{"formula": "WS2", "sg": "P63/mmc", "case": "sheet, 1 layer", "lab value": "WS2 (monolayer, P63/mmc): band gap 2.62 eV (monolayer, 77 K, scanning tunnelling spectroscopy)", "xc": "GLLB-SC", "calculated band gap E_g [eV]": 2.57}
{"formula": "LaTaO4", "sg": "P2/c", "xc": "PBEsol", "calculated band gap E_g [eV]": 3.83}
{"formula": "SrGaAl", "case": "film, in (112̄0) orientation,, ~11 Å thick, outermost Al replaced by In", "xc": "PBEsol", "calculated band gap E_g [eV]": 0.00}
{"formula": "AlBN2", "sg": "P3m1", "case": "(11-20) surface, 4.3 Å film", "xc": "HSE06@PBE", "calculated band gap E_g [eV]": 3.16}